crystal	symmetry	system	method	remark	result	expt.
CuHg2GaS4	I-42m	-	GGA-PBEsol	-	formation energy from the elements -0.4 eV/atom	-
Pt2PdNi3	P3m1	-	PBEsol+DMFT	-	calculated energy gap 0.0 eV	-
ordered FeAsTe0.5Se0.5	P-1	-	MS-B86bl	doubtful: it includes the strain energy of another functional's geometry	formation energy from the elements -0.3 eV/atom	-
TiS3	P21/m	-	r2SCAN+D3(BJ)	doubtful	hole effective mass mh* harmonically averaged over directions 0.700 m₀	hole mass = 0.95 m_e (along b, nano-ARPES)
LuAu2	P6/mmm	uniaxial [0001] strain of +3.6%	PET-OMat-S (machine-learned potential)	-	total energy per atom referenced to zero strain 7.113 meV atom⁻¹; uniaxial tensile stress (negative in compression) 2.960 GPa	-
Ni3Co4Al	P4/mmm	-	GGA-PBEsol	-	atomic volume 11 Å3/atom	-
In4HgS3	P2/c	-	HSE	doubtful: it includes the strain energy of another functional's geometry	formation energy from the elements -0.3 eV/atom	-
PtSSe	P3m1	uniaxial [11-20] strain of +0.5%	optB88-vdW	doubtful: the gap is so narrow that the bands may be crossed or inverted	calculated minimum direct energy gap 0.532 eV	-